First-principles data

When tetragonal CeNi₂Si₂ in I4/mmm, tetragonal is calculated with r²SCAN, the volume is 15.4 Å³ per atom. Experimentally, it has a volume of 15.49 Å³/atom (diffraction).

When In2Te in P-3m1 is calculated with r²SCAN, the volume is 31.1 Å³ per atom.

We ran r²SCAN on trigonal Hg₂SSe in P3₁21, trigonal and found that its volume is 26.7 Å³ per atom.

We ran HSE06 on triclinic C₇NS₈Y₁₆ in P-1, triclinic and found that its volume is 18.7 Å³ per atom.

We ran r2SCAN+rVV10 on In7AlAs8 in F-43m and found that its volume is 27.4 Å³ per atom.

When MgIr2O6 in P42/mnm is calculated with r²SCAN, the volume is 10.5 Å³ per atom.

When Y2Al in Pnma is calculated with r²SCAN, the volume is 26.8 Å³ per atom.

We ran r²SCAN on cubic Al₂CNb₄ in Fd-3m, cubic and found that its volume is 15.3 Å³ per atom.

When monoclinic Ga₂Ge₂O₇ in P2₁/c, monoclinic is calculated with r2SCAN+rVV10, the volume is 11.9 Å³ per atom.

When tetragonal CoHfPt₂ in P4/mmm, tetragonal is calculated with r²SCAN, the volume is 15.1 Å³ per atom.

We ran r²SCAN on Ca7ZnMo8O32 in P1 and found that its volume is 12.8 Å³ per atom.

We ran HSE06 on orthorhombic O₇Pr₃Sb in Cmcm, orthorhombic and found that its volume is 14.7 Å³ per atom.

When cubic MgPt₃ in Pm-3m, cubic is calculated with PBEsol, the volume is 14.9 Å³ per atom. In experiments on MgPt3 (P4/mmm), the volume is 14.00 Å³/atom (diffraction).

When hexagonal La₂Si₃Zn₆ in P-62m, hexagonal is calculated with r²SCAN, the volume is 18.6 Å³ per atom.

When rhombohedral Ag₁₇InPt₉ in R3m, rhombohedral (no spin) is calculated with r²SCAN, the volume is 16.4 Å³ per atom.

We ran r2SCAN+rVV10 on tetragonal InPS₄ in I-4, tetragonal and found that its volume is 24.0 Å³ per atom. As measured, it has a volume of 23.87 Å³/atom (diffraction).

When monoclinic Ba₄HgO₁₆Sn₁₁ in Pm, monoclinic is calculated with r2SCANh, the volume is 19.8 Å³ per atom.

We ran r²SCAN on monoclinic Cu₃Ni₃Sb₈U₆ in C2, monoclinic and found that its volume is 21.9 Å³ per atom.

When trigonal Ca₃Cu₂Mg₂P₄ in P-3m1, trigonal is calculated with r²SCAN, the volume is 19.7 Å³ per atom.

When cubic Cd₂₄Hg₇MgSe₃₂ in P-43m, cubic is calculated with r2SCAN+rVV10, the volume is 28.4 Å³ per atom.

We ran HSE06 on triclinic As₁₆S₁₇ in P1, triclinic and found that its volume is 34.6 Å³ per atom.

We ran r2SCAN+rVV10 on 2H-carborundum in P6₃mc, hexagonal and found that its volume is 10.3 Å³ per atom. In the lab, it shows a volume of 10.34 Å³/atom (diffraction).

When argyrodite Cu₈S₆Si is calculated with HSE06, the volume is 15.8 Å³ per atom.

We ran r²SCAN on cubic BaZrO3 in Pm-3m (no spin) and found that its volume is 14.9 Å³ per atom. Experimentally, BaZrO3 (Pm-3m) has a volume of 14.73 Å³/atom (diffraction).

We ran HSE06 on monoclinic AsNa₂S₃ in C2/m, monoclinic and found that its volume is 24.4 Å³ per atom.

We ran r²SCAN on PrHgTl in P-62m and found that its volume is 27.6 Å³ per atom.

When orthorhombic Ir₂OsZr₅ in Amm2, orthorhombic is calculated with r²SCAN, the volume is 19.3 Å³ per atom.

We ran r²SCAN on hexagonal FeIr in P-6m2, hexagonal and found that its volume is 13.2 Å³ per atom.

When Cd2ZnSe3 in Cc is calculated with r²SCAN, the volume is 26.6 Å³ per atom.

We ran r²SCAN on Y2Cd3Si in Pmc21 and found that its volume is 23.1 Å³ per atom.

When WC-type vanadium(III) nitride is calculated with r²SCAN, the volume is 8.5 Å³ per atom. In experiments on VN (Fm-3m), the volume is 8.82 Å³/atom (293 K, diffraction).

When tetragonal Ga₂Nb in I4₁/amd, tetragonal is calculated with r²SCAN, the volume is 16.1 Å³ per atom.